1. β-MoB (space group Cmcm): r2SCAN, from the Fermi surface mean plasma frequency 6.87 eV
2. monoclinic MgBe2Cl6 (space group C2, No. 5), gap: HSE06, wavelength: 589, thickness: 500: r2SCAN+rVV10 calculated Kane energy of the transition across the least direct gap 5.50 eV
3. monoclinic WMo2Te6 (space group Cm, No. 8): a calculation of effective masses (r2SCAN on HSE06+D3's structure, without spin-orbit coupling) hole mass in the lightest direction 1.17 mₑ, hole mass in the heaviest direction 4.24 mₑ, holes' distance to the next band at their edge 0.25 eV, electrons' least distance to the next band, among the states near their edge 0.28 eV, holes' least distance to the next band, among the states near their edge 0.16 eV
4. orthorhombic NaAlGeSe4 (space group I222, No. 23): r2SCAN, of the electrons alone, at long wavelengths birefringence 0.358, refractive index 2.275
5. orthorhombic ammonia gallane (Ga(NH3)H3) (space group Pmn2_1, No. 31): HSE06+D3 volume 11 Å³ per atom
6. monoclinic Be3B2C4N4 (space group C2, No. 5): r2SCAN+rVV10 volume 12 Å³ per atom
7. LaBC (space group C2/m): r2SCAN+rVV10 volume 17 Å³ per atom
8. monoclinic TiPN3 (space group C2/c, No. 15), no spin: r2SCAN energy of formation -1.1 eV per atom
9. SnS (space group Ama2): rev-vdW-DF2 energy of formation -0.5 eV per atom [observed: SnS (Pnma): formation enthalpy -100 kJ/mol (298 K)]
10. orthorhombic CsAc2CuTeS3 (space group Cmcm, No. 63): r2SCAN net moment 0.0 μB per atom
11. monoclinic CaVO2F3 (space group Cc, No. 9): r2SCAN calculated band gap 3.6 eV
12. hexagonal CsNaSe (space group P6_3/mmc, No. 194): r2SCAN+rVV10 net moment 0.0 μB per atom
13. cubic BeAlB (space group F-43m, No. 216): PBEsol, at 300 K with vibrations volume at 300 K with vibrations by PBEsol 10.23 Å³ per atom
14. rhombohedral BaSr2Au (space group R-3m, No. 166): isotropic Eliashberg theory in PBEsol superconducting temperature by isotropic Eliashberg theory 0.0 K
15. trigonal Ce2ON2 (space group P-3m1, No. 164): r2SCAN mean lattice thermal conductivity with one isotope of each element at 300 K by the Boltzmann equation in r2SCAN 4.64 W/(m K), share of the heat-carrying phonons' scattering that is by four-phonon collisions at 300 K by the Boltzmann equation in r2SCAN 17 %
16. trigonal Sc2MoO6 (space group P312, No. 149): r2SCAN+rVV10 net moment 0.0 μB per atom
17. Ge3Br2Cl4 (space group P-1): r2SCAN, of the electrons alone, at long wavelengths birefringence 0.418, refractive index 2.089
18. NaB2P2 (space group P-3m1): r2SCAN net moment 0.0 μB per atom
19. PbInI3 (space group R-3): BEEF-vdW density 4.68 g/cm³
20. Mg4V3O10(AsO4) (space group Cm): r2SCAN static permittivity 20
21. cubic K4GeSe4 (space group P-43n, No. 218): r2SCAN+rVV10 energy of formation -1.2 eV per atom
22. YAc2ScO6 (space group R3): G0W0 with spin-orbit coupling calculated band gap 6.3 eV
23. hexagonal La3CuSiSe7 (space group P6_3, No. 173): Boltzmann equation in r2SCAN+rVV10 mean lattice thermal conductivity at 300 K by the Boltzmann equation in r2SCAN 1.88 W/(m K), lattice thermal conductivity in its worst direction at 300 K by the Boltzmann equation in r2SCAN 1.72 W/(m K), share of the lattice thermal conductivity that is tunnelling between modes in r2SCAN with dispersion forces at 300 K 8 %, mean width of the phonons, as a share of their frequency, in r2SCAN with dispersion forces at 300 K 1.5 %, ratio of the best direction's lattice thermal conductivity to the worst's at 300 K by the Boltzmann equation in r2SCAN 1.27
24. hexagonal RbSrAu4 (space group P6/mmm, No. 191), element: Au: a learned potential, harmonic, on a structure that the potential relaxed and DFT didn't lowest optical phonon at Γ (negative if imaginary) by a learned potential 42 cm⁻¹, highest phonon at Γ without the LO shift by a learned potential 130 cm⁻¹, lowest phonon among the waves that double the cell (negative if imaginary) by a learned potential -6 cm⁻¹, top of the phonon spectrum by a learned potential 139 cm⁻¹
25. triclinic PbHgP2Se6 (space group P-1, No. 2): DD-r2SCANH with spin-orbit coupling calculated band gap 2.4 eV
26. tetragonal Ca2ZnN2 (space group I4/mmm, No. 139): G0W0 with spin-orbit coupling calculated band gap 1.9 eV [observed: optical gap 1.6 eV (roughly, an indirect gap, at 300 K, by diffuse reflectance, on a polycrystal)]
27. hexagonal Li4BaSb2 (space group P6_3/mmc, No. 194): r2SCAN net moment 0.0 μB per atom
28. monoclinic Rb2Be2O3 (space group P2_1/c, No. 14): HSE06 calculated band gap 4.9 eV
29. monoclinic K3Be2F7 (space group C2, No. 5): r2SCAN+rVV10 volume 14 Å³ per atom
30. monoclinic MoO2Cl2·H2O (space group P2_1/m, No. 11): r2SCAN calculated band gap 2.7 eV
31. trigonal PbIn2Zr2S4 (space group P-3m1, No. 164), wavelength: 633, thickness: 10: PBEsol, from the optical spectrum plasma energy of the free electrons 4.92 eV
32. tetragonal Dy2Tl5In (space group P4/mmm, No. 123): r2SCAN (remark: 4f moments left out) net moment 0.0 μB per atom